formula  space group  system  method  remark  result  experiment
Cu2NBr  P-4m2  -  PBE  -  V/N 16.7 Å3/atom  -
InGa5As6  R3  -  GFN1-xTB (tight binding)  without LO-TO splitting  highest Γ-point phonon frequency 239 cm^-1  -
KInSe2  P-4m2  -  B3PW91  -  theoretical Eg^dir 2.167 eV  KInSe2 (C2/c): optical gap 2.71 eV (at an unstated temperature, from a Tauc plot of absorption, on a film)
ZnHgBr4  -  sheet  SCAN  -  valence band maximum below the vacuum level 7.08 eV  -
SbAlSe2Te  R3m  -  PBE+D3(BJ)  doubtful: the gap is so narrow that the bands may be inverted  orientationally averaged effective hole mass (harmonic average) 0.228 m0  -
vanadium(V) oxyfluoride (VOF3)  Pnc2  +0.75% biaxial strain in the (100) plane  PBE+D3(BJ)  doubtful  me* 5.44 m0  -
TaSi4C4Sn  R3m  -  LAK  -  electronic DOS in a window of about ±0.2 eV centered on the Fermi energy 0.324 states/eV per atom  -
MgZnO2  C2/c  -  LDA  -  formation energy from the elements -2.38 eV/atom  -
Sr3Ca3V5O15  P1  -  PBE+U  -  lattice parameter a 6.990 angstrom; cell length b 7.060 angstrom; c-axis length 7.077 angstrom  -
mercury(I) iodide (HgI)  Fm-3m  -  LDA  -  electronic DOS in a window of about ±0.2 eV centered on the Fermi energy 0.620 states/eV per atom; ⟨vF⟩ 6.607 10⁵ m/s  -
WMoS4  P-6m2  +2% biaxial strain in the (0001) plane  GW (G₀W₀@PBE)  -  theoretical VBM–CBM gap 1.04 eV  unstrained WMoS4 (alloy, P63/mmc): band gap 1.4 eV (photoluminescence at ambient conditions)
SiSSe  P1  on the lattice of GeSSe  HSE06@PBE  -  theoretical Eg^dir 3.691 eV  -
TiCuSb  P6_3/mmc  -  PBEsol  -  V/N 16.3 Å3/atom  -
In2AlAs3  I-4m2  -  PET-OMat-S (machine-learned potential)  -  V/N 27.4 Å3/atom  -
MoGe  P6/mmm  on the lattice of FeGe  PBE  -  mean nearest-neighbour distance 2.483 angstrom; average distance from the Mo site to its 10 nearest neighbors 2.484 angstrom  -
Cd2SSe  P3m1  -1.5% uniaxial strain along [0001]  Stillinger-Weber (force field)  -  lowest ω_opt(Γ) (< 0 if imaginary) 85.39 cm^-1  -
wurtzite AlAs  P63mc  +4.5% shear strain between [0001] and [11-20]  GW (G₀W₀@PBEsol)  -  theoretical VBM–CBM gap 2.17 eV  unstrained AlAs (F-43m): band gap 2.16 eV (approximate)
Sn4SSe2Te  Pmm2  -1% biaxial strain in the (001) plane  PET-MAD-S 1.6 (machine-learned potential)  -  V/N 28.4 Å3/atom  -
Ag3Sb  Pmm2  +1% uniaxial strain along [001]  r2SCAN  -  V/N 19.8 Å3/atom  unstrained Ag3Sb (Pmm2): volume 18.69 Å³/atom (diffraction)
ZnBi5  P-62m  at 6 GPa  PBEsol  -  theoretical VBM–CBM gap 0.00 eV  -
germanium(IV) nitride (Ge3N4)  P31c  +3% biaxial strain in the (0001) plane  PBE0  -  theoretical VBM–CBM gap 3.85 eV  -
Co3BN3  P4/mmm  -  SevenNet-0 (machine-learned potential)  not the ground state  V/N 9.4 Å3/atom  -
GaAlAsP  Pmm2  -  B3LYP  -  theoretical Eg^dir 2.685 eV  -
MgCdSSe  P3m1  -0.8% biaxial strain in the (10-10) plane  SevenNet-l3i5 (machine-learned potential)  -  E_strained − E_unstrained 0.737 meV/atom; average in-plane stress (σxx + σyy)/2 (tensile > 0) -0.558 GPa  -